Calculated properties

r2SCAN run on Nb2RhAl3 (space group No. 194) (remark: metallic, and in good metals electrons carry most of the heat) finished: Pugh's ductility index (B/G) = 1.74, vl = 6.83 km/s, transverse speed of sound = 3.90 km/s, Debye velocity = 4.33 km/s, Debye temperature θD = 519 K, κph,min = 1.3 W/m·K
r2SCAN+rVV10 run on Mg2In2Se4S (space group No. 164) finished: Pugh's ductility index (B/G) = 2.22, vl = 3.63 km/s, transverse speed of sound = 1.93 km/s, Debye velocity = 2.15 km/s, Debye temperature θD = 220 K, κph,min = 0.49 W/m·K
r2SCAN run on Sc5Zr (space group No. 38) (remark: metallic, and in good metals electrons carry most of the heat) finished: Pugh's ductility index (B/G) = 1.70, vl = 5.55 km/s, transverse speed of sound = 3.19 km/s, Debye velocity = 3.54 km/s, Debye temperature θD = 363 K, κph,min = 0.79 W/m·K
r2SCAN run on Ba3CrN4 (space group No. 62) finished: Pugh's ductility index (B/G) = 2.69, vl = 4.41 km/s, transverse speed of sound = 2.20 km/s, Debye velocity = 2.47 km/s, Debye temperature θD = 279 K, κph,min = 0.71 W/m·K
r2SCAN run on SiO2 (space group C2221) finished: Pugh's ductility index (B/G) = 0.72, vl = 5.11 km/s, transverse speed of sound = 3.56 km/s, Debye velocity = 3.87 km/s, Debye temperature θD = 469 K, κph,min = 1.1 W/m·K [observed: SiO2 (C2/c): mean speed of sound 5.042 km/s (measured elastic constants); SiO2 (amorphous, fused quartz): transverse speed of sound 3764 m/s; SiO2 (α, P3121): Debye temperature 572 K (calorimetric, from low-temperature specific heat); SiO2 (α-quartz, P3121): longitudinal speed of sound 6.05 km/s (298 K)]
r2SCAN+U run on Bi2MgMnO6 (space group No. 146) finished: Pugh's ductility index (B/G) = 1.89, vl = 4.87 km/s, transverse speed of sound = 2.71 km/s, Debye velocity = 3.02 km/s, Debye temperature θD = 393 K, κph,min = 1.1 W/m·K
r2SCAN+rVV10 run on C6H12FeN8O8 (space group No. 2) finished: Pugh's ductility index (B/G) = 2.28, vl = 4.52 km/s, transverse speed of sound = 2.38 km/s, Debye velocity = 2.66 km/s, Debye temperature θD = 376 K, κph,min = 1.2 W/m·K
r2SCAN run on TiVMo (space group No. 74) (remark: metallic, and in good metals electrons carry most of the heat) finished: Pugh's ductility index (B/G) = 3.52, vl = 6.07 km/s, transverse speed of sound = 2.75 km/s, Debye velocity = 3.10 km/s, Debye temperature θD = 369 K, κph,min = 1.0 W/m·K